Computed values

- BeHg3SeTe3 (space group No. 38): HSE12s calculated band gap 0.63 eV
- W5Mo4Fe (space group No. 123): MS-PBEl calculated band gap 0.00 eV
- Ta3NbO10 (space group Cm), at 8 GPa: evGW0@r2SCAN (remark: doubtful: the cell's symmetry or starting geometry may have kept it from a lower structure) calculated band gap 4.24 eV
- ordered Sn0.75Ge0.25O2 (space group No. 47), biaxial ε∥ = -0.5%, (010) plane: mBJ calculated band gap 2.59 eV
- MoO2 (space group No. 205): SCAN+rVV10 calculated band gap 0.00 eV
- TiC (space group No. 187), fixed MoC cell: SCAN calculated band gap 0.00 eV
- Ti3MoAl2 (space group No. 123): PBEsol calculated band gap 0.00 eV
- MgPbSe2 (space group C2/m): PBEsol calculated band gap 0.59 eV
- beta-ZrSi, uniaxial strain ∥ [100]: +2.25%: LDA calculated band gap 0.00 eV; vs experiment: unstrained ZrSi (phase not stated): band gap = 0 eV (metallic, no gap)
- K2PdHg2Cl8 (space group No. 12): DD-r2SCANH calculated band gap 4.53 eV
- CaLaPTe (space group No. 160): HSE12 calculated band gap 1.58 eV
- Sc4TiCd5 (space group No. 123), biaxial ε∥ = +1%, (110) plane: HISS calculated band gap 0.00 eV
- Ca6HfS8 (space group No. 225): SOGGA11-X calculated band gap 5.13 eV
- GeIn4STe6 (space group No. 164), biaxial ε∥ = -2%, (0001) plane: HSE06 calculated band gap 0.00 eV
- Ni6SiGe (space group P4/mmm), +1% uniaxial strain along [100]: LAK calculated band gap 0.00 eV
- ordered Mg0.25Hg0.75S (space group No. 160), biaxial ε∥ = +0.8%, (0001) plane: M06-SX calculated band gap 1.08 eV
- In4NAsBi2 (space group No. 156): HSE06 calculated band gap 0.00 eV
- CaLaCu2Pb2 (space group No. 164): HISS calculated band gap 0.00 eV
- ordered PbS0.625Se0.375 (space group No. 12), C2/m-ordered, unlike-pair fraction 38%: PBEsol calculated band gap 0.17 eV
- ZnAl2ZrN4 (space group No. 6): rev-vdW-DF2 calculated band gap 2.50 eV
- ordered TaSe0.25S2.75 (space group No. 6), biaxial ε∥ = +2%, (010) plane: r2SCAN calculated band gap 0.00 eV
- K2VBr6 (space group Fm-3m), spins alternating (111) planes: PBEsol calculated band gap 0.00 eV
- AgNCO (space group Cmcm): r2SCAN+rVV10 calculated band gap 2.17 eV; vs experiment: optical gap = 4.0 eV (optical)
- Ti2Te3 (space group No. 148), biaxial ε∥ = -1.5%, (10-10) plane: PBEsol+DMFT calculated band gap 0.00 eV